Compound & Space group & Case & Method & Result & expt. \\
\hline
rosiaite-type calcium metaantimonate & - & (0001) surface plane & the study of adsorption in HSE06+D4 (starting from r2SCAN's structures) & energy of adsorption of H$_2$O from the D4-corrected HSE06 hybrid functional -1.24 eV & - \\
monoclinic Nb$_3$WSe$_8$ & Cm, no. 8 & - & r2SCAN+rVV10 & barrier height for layer gliding 1.69 meV/Å²; sliding barrier ΔE$_{slide}$ (larger value if there are two inequivalent gaps) 1.69 meV/Å² & - \\
monoclinic YbAu$_2$In$_4$ & P2$_1$/m, no. 11 & - & r2SCAN+rVV10 & cell volume per atom 22.4 Å3/atom & volume = 22.67 Å³/atom (293 K, diffraction) \\
tetragonal PbTiO$_4$ & I4$_1$md, no. 109 & neutral Ti monovacancy (V$_{\mathrm{Ti}}$), Ti-rich & r2SCAN+rVV10 & defect formation energy 13.93 eV & - \\
monoclinic MgSb$_2$Se$_4$ & C2/m, no. 12 & - & r2SCAN+rVV10 & shear elastic modulus 12 GPa; Young modulus 32 GPa & - \\
monoclinic Sc$_{16}$HfCo$_{24}$Ir$_7$ & C2/m, no. 12 & - & r2SCAN & site magnetic moment (max.) 1.62 μ_B; volume magnetization μ$_{0M}$ 0.00 T; absolute DOS spin polarization at E$_F$ 0.00 %; energy by which FM order is favored over the best competing order -11 meV per magnetic atom & - \\
orthorhombic Ga$_2$AlN$_3$ & Cmc2$_1$, no. 36 & - & HSE06 & net magnetic moment μ 0.00 μB/atom & - \\
hexagonal Ti$_3$GeN$_2$ & P6$_3$/mmc, no. 194 & neutral Ge monovacancy (V$_{\mathrm{Ge}}$), Ge-rich & r2SCAN & defect formation energy 1.30 eV & - \\
huntite-type yttrium aluminium borate & - & - & a fit to the RPA's screening (on r2SCAN's bands) & range-separation parameter μ 1.49 Å⁻¹ & - \\
rhombohedral Y$_2$AsO & R-3m, no. 166 & (10-17) surface plane & r2SCAN+rVV10 & specific surface energy 0.86 J m-2 & - \\
V4AlSiC2 & P-6m2 & - & r2SCAN & net magnetic moment μ 0.00 μB/atom & - \\
CaCuIn4 & Cmcm & - & r2SCAN & net magnetic moment μ 0.00 μB/atom & - \\